Al2GaP3 [C222, #21]
functional: PET-OMAD-S (machine-learned potential)
cell volume per atom: 20 A^3/atom

CuAl2Se4 [I-42m]
functional: PET-OMAD-S (machine-learned potential)
Hill-averaged shear modulus GH: 14.68 GPa
E_VRH: 39.29 GPa
elastic stiffness coefficient c11: 56.89 GPa
elastic stiffness coefficient c12: 44.76 GPa
elastic stiffness coefficient c13: 28.05 GPa
elastic stiffness coefficient c33: 53.73 GPa

Zn2SiO4 [Cmc2_1, #36]
functional: HSE06
computed band-gap energy: 4.2 eV
lab value: Zn2SiO4 (willemite, R-3): band gap = 5.4 eV

Zn7Al [Fm-3m]
functional: HSE06
electronic density of states near the Fermi level (within about 0.2 eV): 0.298 states/eV per atom

Ba2Sr2SbBr5 [Immm]
functional: r2SCAN+D3(BJ)-ATM
cell volume per atom: 38 A^3/atom

wurtzite BP, +1.6% uniaxial strain along [0001], other dimensions held
functional: HSE06
computed smallest valence-to-conduction band gap at the same k-point: 3.760 eV
lab value: BP (F-43m): smallest direct gap = 4.25 eV (film, photo- and electroreflectance)

SnNiCa [P4/nmm, #129], on the lattice of CaNiGe
functional: HSE06
wavenumber of the lowest-lying optical phonon at the Brillouin zone centre (negative if imaginary): 49.35 cm^-1

In3SbS2 [Immm, #71], at 0.5 GPa
functional: r2SCAN
cell volume per atom: 24 A^3/atom

Hg4CdMg2Te7 [R3m, #160]
functional: r2SCAN
computed band-gap energy: 0.2 eV

CuNi2Pt3 [P4/mmm, #123]
functional: LDA
remark: doubtful
cell volume per atom: 13 A^3/atom

Pd3ScMg2 [P4/mmm, #123], +3% uniaxial strain along [110]
functional: r2SCAN+SOC
cell volume per atom: 17 A^3/atom

AlGaS3 [Cc, #9]
functional: PET-OMat-S (machine-learned potential)
wavenumber of the lowest-lying optical phonon at the Brillouin zone centre (negative if imaginary): 86.64 cm^-1